First-principles data

* polar orthorhombic HfO₂ (Pca2₁): PBEsol energy relative to the fluorite phase -52.59 meV atom⁻¹
* TaNbMo₂Co₈ (P3m1), +1% axial strain in the [11̄00] direction: PBEsol DOS near E_F (about ±0.4 eV) 1.482 states/eV per atom, DOS spin polarization near E_F -4.28 %, maximum site-projected spin moment 0.356 μ_B, strain energy 1.375 meV atom⁻¹, uniaxial stress (tension positive) 3.636 GPa
* Mn₂ReCSn (P4/mmm), -0.5% (001) biaxial strain: MACE-MPA-0 (machine-learned potential) strain energy 0.501 meV atom⁻¹, avg. in-plane stress (+ = tension) -1.266 GPa
* KMgAs (P4/nmm): PBEsol Voigt–Reuss–Hill shear modulus 19.39 GPa, VRH-averaged elastic modulus E 47.65 GPa, c11 70.03 GPa, c12 8.12 GPa, c13 16.66 GPa
* Nb₃B₄ (Immm), -3% (001) biaxial strain: PBE a-axis lattice constant 3.054 Å, lattice parameter b 3.208 Å, unit-cell edge length c 14.38 Å, ρ_calc 7.588 g cm⁻³, mean distance to the closest neighbouring atom 2.042 Å, distance from niobium to the closest atom in its first coordination shell 2.349 Å [observed: Nb3B4 (Immm): a = 3.137, b = 3.305, c = 14.82 Å (diffraction, on the paper's own axes); unstrained Nb3B4 (Immm): density = 7.3 g/cm³]
* CsCl-type RuAl, under 12 GPa pressure: PBE DOS near E_F (about ±0.2 eV) 0.753 states/eV per atom, average Fermi velocity 5.805 10⁵ m/s
* InNaO (P4/mmm): revPBE DOS near E_F (about ±0.4 eV) 0.241 states/eV per atom, highest Γ-point phonon frequency of the simulation cell 300.0 1/cm
* Zn₂GeHfO₆ (R3), +0.8% (0001) biaxial strain: PBEsol a-axis lattice constant 5.215 Å, unit-cell edge length c 13.69 Å, ρ_calc 7.386 g cm⁻³, mean distance to the closest neighbouring atom 1.957 Å, distance from zinc to the closest atom in its first coordination shell 2.004 Å, distance from Zn to its farthest first-shell neighbor 2.248 Å
* Al₂AsSb (P3m1): GW (G₀W₀@PBE) calculated bandgap energy 1.27 eV
* NaMgAs (P4/nmm): PBEsol c33 66.22 GPa, c44 16.00 GPa, ν (Hill average) 0.250, v_L (polycrystal) 4.627 km s⁻¹, polycrystalline shear wave velocity 2.670 km s⁻¹, elastic Debye temperature θ_D 311.4 K
* Ru₄GeSi₃ (R3): LDA calculated smallest valence-to-conduction band gap at the same k-point 0.272 eV
* La₂OSe₂ (P2₁/c), -1.6% (001) biaxial strain: PET-MAD-S 1.6 (machine-learned potential) V/N 24.2 Å³ per atom
* CsRbScTlCl₆ (F4̄3m): PBEsol a-axis lattice constant 10.89 Å, ρ_calc 3.499 g cm⁻³, mean distance to the closest neighbouring atom 2.795 Å
* SnWO₅ (C2): PET-OMat-S+D3(BJ) (machine-learned potential) V/N 12.1 Å³ per atom
* GeSi₃ (Cmcm): PET-OMat-S (machine-learned potential) V/N 21.1 Å³ per atom
* alpha-Ga₂O₃ (R3̄c), +3% (0001) biaxial strain, out-of-plane dimension fixed: GFN1-xTB (tight binding) strain energy 19.50 meV atom⁻¹, avg. in-plane stress (+ = tension) 9.323 GPa
* InGa₃Se₄ (P3m1): PBE+D3(BJ) ρ_calc 5.187 g cm⁻³, mean distance to the closest neighbouring atom 2.512 Å, a-axis lattice constant 3.826 Å, unit-cell edge length c 16.16 Å, average distance from the Se site to its 3 nearest neighbors 2.524 Å
* PtNiSi2 (Pmc21), -2.4% uniaxial strain along [010]: PBE DOS near E_F (about ±0.2 eV) 0.234 states/eV per atom, strain energy 4.002 meV atom⁻¹, uniaxial stress (tension positive) -4.119 GPa
* Na2MgZnAs2 (P-4m2): LDA lowest optical phonon frequency at Γ (imaginary shown as negative) 100.7 1/cm
* GaAlP₂ (P4̄m2): PBE hole conductivity effective mass (directional harmonic mean) 0.278 m₀
* α-Ca: PBE DOS near E_F (about ±0.2 eV) 1.309 states/eV per atom, average Fermi velocity 3.905 10⁵ m/s, orientationally averaged unscreened plasma frequency 4.276 eV, mean ρ_0 × λ over crystal directions 12.17 10⁻¹⁶ Ω m²
* FeSbSe₄ (P6̄m2): LDA (remark: doubtful: it includes the strain energy of another functional's geometry) E_form -0.01 eV atom⁻¹
* spinel MnTi₂O₄, uniaxial ε_[001] = +3%, ε_⊥ = 0: PBEsol DOS near E_F (about ±0.4 eV) 0.537 states/eV per atom, DOS spin polarization near E_F -38.92 %, maximum site-projected spin moment 4.125 μ_B, strain energy 6.513 meV atom⁻¹, uniaxial stress (tension positive) 6.887 GPa
* CoAuC₂ (Amm2), at the lattice parameters of CoCuC₂: PBE mean distance to the closest neighbouring atom 1.717 Å, mean first-shell distance ⟨R⟩ for the Au site 2.034 Å